Calculated properties

1. eulytite-type bismuth orthogermanate: r²SCAN static permittivity 15.5 [experiment: static permittivity = 16.4 (single crystal, dielectric measurement versus frequency)]
2. orthoferrite samarium ferrite in Pnma: PBE0 (remark: 4f moments left out) spin moment of Fe 3.98 μB [experiment: ordered moment = 3.692 μB (single crystal, for Fe, single-crystal neutron diffraction at 300 K)]
3. KV2O4(IO3)3 in Ima2, with r2SCAN cell and atomic positions: LC-ωPBE calculated band gap 7.89 eV
4. bismuth copper selenium oxide (BiCuOSe) in P4/nmm: revPBE volume 18.2 Å³ per atom
5. A15 V3Ir in Pm-3n: MS2 energy of formation -0.54 eV per atom
6. rock-salt CaTe in Fm-3m: HSE lattice constant a 6.378 Å [experiment: a = 6.356 Å (NaCl type, 298 K)]
7. wolframite-type nickel tungsten oxide: B3LYP lattice constant a 4.646 Å, lattice constant b 5.733 Å, lattice constant c 4.952 Å, cell angle β 90.07 degrees [experiment: a = 4.599, b = 5.664 Å (monoclinic wolframite, 300 K, powder XRD, on the paper's own axes)]
8. MnGeO3 in Pbca: optB86b-vdW spin moment of Mn 4.03 μB [experiment: ordered moment = 4.27 μB (orthorhombic, for Mn, 1.1 K, Mn II site)]
9. CsCl-type thallous chloride: r2SCANh highest phonon at Γ with LO-TO splitting 163 cm⁻¹, LO phonon at Γ 163 cm⁻¹ [experiment: zone-centre LO phonon = 158 cm⁻¹ (infrared reflectivity oscillator fit)]
10. Tl2Ba2CaCu2O8 in I4/mmm: r2SCAN+rVV10 spin moment of Cu 0.42 μB
11. chalcopyrite silver indium disulfide: HSE volume 24.8 Å³ per atom [experiment: volume = 24.16 Å³/atom (diffraction)]
12. cubic boron antimonide: SCAN volume 18.1 Å³ per atom